Crystal  Space group  System  Method  Remark  Result  measured
Rb3WO3F3  R3  -  HISS  -  computed direct band gap 7.126 eV; Voigt–Reuss–Hill shear modulus 13.60 GPa; Young's modulus (Voigt–Reuss–Hill average) 35.81 GPa; elastic tensor component C11 55.89 GPa; elastic tensor component C12 28.92 GPa; elastic tensor component C13 24.32 GPa  -
LiMgAu2  Cmmm  -  SCAN  -  N(E) within ~0.4 eV of EF 0.256 states/eV per atom  -
Cu2ZnSnSe3Te  Cm  -  HSE06  doubtful  computed electronic band gap 0.6 eV  -
Sc3ZrSn2  P-4m2  -  GGA-PBEsol  -  basal-plane ρλ 16.98 10⁻¹⁶ Ω m²; ρλ along the c-axis 40.19 10⁻¹⁶ Ω m²; Poisson's ratio from the Hill-averaged bulk and shear moduli 0.302; longitudinal acoustic velocity (polycrystalline average) 4.757 km/s; transverse wave speed cT in a polycrystalline solid 2.531 km/s; ΘD (elastic) 296.4 K  -
η-Mn3N2  -  -  HSE06  -  cell volume per atom 11 Å³/atom  -
MgCdZn4S6  P3m1  -  GGA-PBEsol  -  softest optical mode frequency at q = 0 (negative if unstable) 32.06 cm-1; average high-frequency dielectric constant 5.744; mean phonon thermal conductivity κph at a temperature of 300 K 10.55 W/m·K; phonon thermal conductivity perpendicular to the c-axis at 300 K 12.55 W/m·K; average lattice thermal conductivity of the isotopically pure crystal at 300 K 11.06 W/m·K; directionally averaged long-wavelength refractive index 2.397  -
Hf3SSe2Te3  P3m1  ε_biax = -4.5% in the (0001) plane, all other strains zero  optB86b-vdW  -  N(E) within ~0.2 eV of EF 0.276 states/eV per atom  -
Cu3SbS4  P-43m  -  LAK  doubtful: it includes the strain energy of another functional's geometry  enthalpy of formation -0.4 eV atom⁻¹  Cu3SbS4 (I-42m): formation enthalpy -248 kJ/mol (powder, 298 K, EMF)
La2CuSi  Fm-3m  -  BLYP  without LO-TO splitting  highest-frequency Γ mode without LO–TO splitting 181 cm-1  -
AgCuSb  F-43m  (001) plane strained biaxially by -4.5%  LDA+SOC  -  computed electronic band gap 0.0 eV  -
GaAl3N3As  Cm  8 GPa  r²SCAN  -  N(E) within ~0.2 eV of EF 0.058 states/eV per atom  -
Mg4RhAg  P4/mmm  -  GGA-PBEsol  -  softest optical mode frequency at q = 0 (negative if unstable) 63.99 cm-1  -